Formula & Symmetry & System & experiment & Functional & Atomic volume [Å³ per atom] \\
\hline
orthorhombic CaScZn$_4$ & Pmmm & biaxial ε$_∥$ = +1%, (001) plane & - & PET-MAD-S 1.6 (machine-learned potential) & 19.0 \\
BeS & P42/mnm & +4.5% biaxial strain in the (001) plane & - & GGA-PBEsol & 16.0 \\
tetragonal ordered Sn$_{0.125}$Si$_{0.875}$ & P$\bar{4}$m2 & biaxial ε$_∥$ = -1%, (001) plane & - & rVV10 & 22.1 \\
monoclinic KCP & Cc & - & - & DFT-LDA & 25.5 \\
orthorhombic ordered Ti$_{0.25}$Hf$_{0.25}$Zr$_{0.5}$ & Cmmm & - & - & optB86b-vdW & 21.1 \\
orthorhombic SrZn$_2$O$_3$ & Immm & biaxial ε$_∥$ = -3%, (001) plane & - & MS1 & 12.2 \\
tetragonal Ca$_2$SbH & P4/nmm & - & - & WC & 22.2 \\
chalcopyrite AgInSe2 & I-42d & +0.5% biaxial strain in the (110) plane & unstrained AgInSe2 (I-42d): volume = 27.27 Å³/atom (diffraction) & GGA-PBEsol & 27.4 \\
CaMgTl2Br6 & R-3 & - & - & DFT-LDA & 29.4 \\
cubic NiCuAs & F$\bar{4}$3m & - & - & GGA-PBEsol & 13.8 \\
tetragonal Cs$_2$PbF$_2$Cl$_2$ & I4/mmm & - & - & GGA-PBEsol & 29.1 \\
tetragonal ordered Sr$_{0.5}$Ca$_{0.5}$O & P4/mmm & at p = 2 GPa & - & r²SCAN & 15.4 \\